When thortveitite-type In2Ge2O7 (C2/m) (+1% biaxial strain in the (001) plane) is calculated with r2SCAN0, the computed band gap is 4.92 eV. When unstrained In2Ge2O7 (C2/m) is measured, the band gap is 4.43 eV.

When SiP (R-3m) is calculated with r2SCAN+D3(BJ), the computed band gap is 0.66 eV. When SiP (Cmc21) is measured, the band gap is 1.71 eV.

When aurous chloride (AuCl) (I4$_1$/amd, No. 141) (+1.5% biaxial strain in the (001) plane) is calculated with HSE06@PBE, the computed band gap is 2.51 eV.

We ran PBEsol+D4+SOC on FrCs3Br4 (Cmmm) and found that its computed band gap is 3.98 eV.

When ordered GaTe$_{0.5}$Se$_{0.5}$ (R3m, No. 160) (-1.5% biaxial strain in the (0001) plane) is calculated with HSE06+D3, the computed band gap is 1.71 eV. When GaTe0.5Se0.5 (alloy, monoclinic, C2/m) is measured, the band gap is 1.8 eV (nanostructure, photoluminescence).

When Ga3NP2 (C222) (on the lattice of Al3NP2) is calculated with DFT-HSE06, the computed band gap is 0.97 eV.

When Ra$_2$SrSeS$_2$ (C2/c, No. 15) is calculated with DFT-HSE06, the computed band gap is 3.15 eV.

When CaCu$_5$Si (P4/mmm, No. 123) is calculated with HSE12s, the computed band gap is 0.00 eV.

When Cd$_2$ScBiO$_6$ (R3, No. 146) is calculated with PBE0+SOC, the computed band gap is 3.50 eV.

We ran GAM on ordered Ca$_2$PCl$_{0.5}$Br$_{0.5}$ (P2/m, No. 10) (on the lattice of Sr4P2ClBr) and found that its computed band gap is 1.89 eV.

We ran PBE0+SOC on NbIrPb (F-43m) and found that its computed band gap is 1.89 eV.

We ran r2SCANh on GeSH$_2$ (Cm, No. 8) and found that its computed band gap is 2.94 eV.